* Sn₂SSe in Pmn2₁, orthorhombic, (010)-plane biaxial strain: +1%: GLLB-SC calculated electronic band gap 1.37 eV
* elpasolite Cs2LiLaCl6 in Fm-3m, at 3 GPa: rSCAN calculated electronic band gap 5.39 eV
* SnSiO4 in I41/a: HSE06@PBE calculated electronic band gap 3.43 eV
* TiZrO₄ in P-4m2, tetragonal: r2SCAN calculated electronic band gap 2.80 eV; vs lab value: TiZrO4 (alloy, Pbcn): band gap = 3.65 eV (diffuse reflectance at room temperature)
* GaInN₂ in P3m1, trigonal: WC calculated electronic band gap 0.00 eV; vs lab value: In0.5Ga0.5N (alloy, wurtzite, P63mc): band gap = 1.75 eV (film, 295 K, optical absorption)
* Al₂GaInN₄ in Pm, monoclinic, (001) biaxial strain, ε_∥ = +2%, ε_⊥ = 0: HSE06@PBE calculated electronic band gap 2.53 eV
* AgAu2 in Immm: LDA calculated electronic band gap 0.00 eV
* ScInZn₃O₆ in R3m, rhombohedral, +2% strain applied along the [11-20] axis: TPSS calculated electronic band gap 1.12 eV
* 2H-WSe2 in P63/mmc, +4.5% biaxial strain in the (0001) plane: HSE06@PBE calculated electronic band gap 1.06 eV; vs lab value: unstrained WSe2 (2H, P63/mmc): band gap = 1.2 eV (bulk, indirect)
* In3Al4P3As4 in R3m: PBE calculated electronic band gap 0.85 eV
* TiZrHf₂O₈ in Amm2, orthorhombic: LDA calculated electronic band gap 2.71 eV
* WTa in Cmmm, orthorhombic, -2.25% strain applied along the [001] axis: PBEsol calculated electronic band gap 0.00 eV
* Zn₃Cd₃Mg₂O₈ in P3m1, trigonal, -2.4% strain applied along the [0001] axis: PBE0@PBE calculated electronic band gap 2.39 eV
* Zn₈S₅Se₃ in P3m1, trigonal, +1% strain applied along the [1-100] axis: HSE06@PBE calculated electronic band gap 2.46 eV
* AlGa₂In₃N₆ in Cm, monoclinic, shear strain of +2.4% between the [001] and [010] directions: AM05 calculated electronic band gap 0.59 eV
* Ti₂CaGeO₆ in Fm-3m, cubic, at p = 3 GPa: optB88-vdW calculated electronic band gap 2.03 eV